{"formula": "AlRu₃NbTi", "sg": "Amm2, orthorhombic", "xc": "HSE12s", "calculated E_gap [eV]": 0.0}
{"formula": "CaInP", "sg": "P3m1", "xc": "DFT-r2SCAN", "calculated E_gap [eV]": 0.7}
{"formula": "BaZrSi2O7", "sg": "C2", "case": "on the lattice of SrZrSi2O7", "xc": "DFT-PBEsol", "calculated E_gap [eV]": 4.5}
{"formula": "MgCd₂Se₂Te", "sg": "Immm, orthorhombic", "xc": "DFT-HSE06", "calculated E_gap [eV]": 0.0}
{"formula": "beta-silicon nitride", "case": "+1.5% biaxial strain in (0001), no Poisson relaxation", "xc": "DFT (LDA)", "calculated E_gap [eV]": 4.3, "experiment": "unstrained Si3N4 (amorphous): band gap = 5.0 eV (approximate value)"}
{"formula": "GaIn₆PAs₆", "sg": "R3m, rhombohedral", "xc": "HSE12", "calculated E_gap [eV]": 0.5}
{"formula": "2H-tungsten diselenide", "sg": "P6₃/mmc, hexagonal", "case": "P = 0.5 GPa", "xc": "mTASK", "calculated E_gap [eV]": 1.4, "experiment": "WSe2 (2H, P63/mmc) at ambient pressure: band gap = 1.2 eV"}
{"formula": "In4PAs3", "sg": "Pmm2", "xc": "DFT-HSE06", "calculated E_gap [eV]": 0.6}
{"formula": "Zr3Pb", "sg": "P63/mmc", "xc": "r2SCAN+rVV10", "calculated E_gap [eV]": 0.0, "experiment": "Zr3Pb (A15, Pm-3n): band gap = 0 eV (a metal, no gap)"}
{"formula": "Al₂W₂S₃O₅", "sg": "P1, triclinic", "xc": "DFT-PBEsol", "calculated E_gap [eV]": 0.0}
{"formula": "α-PbO2-type GeO2", "sg": "Pbcn", "case": "+0.75% biaxial strain in the (001) plane", "xc": "DFT-HSE06", "calculated E_gap [eV]": 3.9, "experiment": "unstrained GeO2 (rutile, P42/mnm): band gap = 4.68 eV (10 K, optical absorption)"}
{"formula": "SrPbN2", "sg": "I-42d", "xc": "revM06", "calculated E_gap [eV]": 2.7}
{"formula": "ZnNi₂La₂", "sg": "Immm, orthorhombic", "xc": "PBEsol+DMFT", "calculated E_gap [eV]": 0.0}
{"formula": "chalcopyrite ZGP", "sg": "I-42d, tetragonal", "case": "(001) in-plane biaxial strain of +1.2%", "xc": "GW (G0W0 from r2SCAN)", "calculated E_gap [eV]": 1.8, "experiment": "unstrained ZnGeP2 (I-42d): band gap = 2.2 eV"}
{"formula": "ZrNi₂Ge₂", "sg": "I4/mmm, tetragonal", "xc": "DFT-HSE06", "calculated E_gap [eV]": 0.0}
{"formula": "Zn3InGaSe6", "sg": "R3m", "xc": "optB88-vdW", "remark": "doubtful: the cells may differ in a second way, such as a distortion that only some of them made, so their differences needn't come from the stated change", "calculated E_gap [eV]": 0.0}
{"formula": "Li₂KAs", "sg": "R3m, rhombohedral", "case": "cell parameters taken from KLi₂P", "xc": "SCAN", "calculated E_gap [eV]": 0.5}
{"formula": "InRh₃Mg₂", "sg": "Cmmm, orthorhombic", "xc": "DFT-r2SCAN", "calculated E_gap [eV]": 0.0}
{"formula": "PbVO₂", "sg": "R-3m, rhombohedral", "xc": "HISS", "calculated E_gap [eV]": 0.0}
{"formula": "Zn₂Sc", "sg": "Imma, orthorhombic", "case": "cell parameters taken from TmZn₂", "xc": "PBEsol+U", "calculated E_gap [eV]": 0.0}
{"formula": "PtSeSO₈", "sg": "Cm, monoclinic", "case": "(010) in-plane biaxial strain of -1.6%", "xc": "rev-vdW-DF2", "calculated E_gap [eV]": 1.7}
{"formula": "Li₃PTeSe₃", "sg": "Cm, monoclinic", "xc": "M08-SO", "calculated E_gap [eV]": 4.5}
{"formula": "AlCd₂AgTe₄", "sg": "I-42m, tetragonal", "case": "(001) in-plane biaxial strain of -1.5%", "xc": "DD-RSH-CAM", "calculated E_gap [eV]": 2.0}
{"formula": "CsRbAu2H6", "sg": "I-4m2", "xc": "HISS", "calculated E_gap [eV]": 3.8}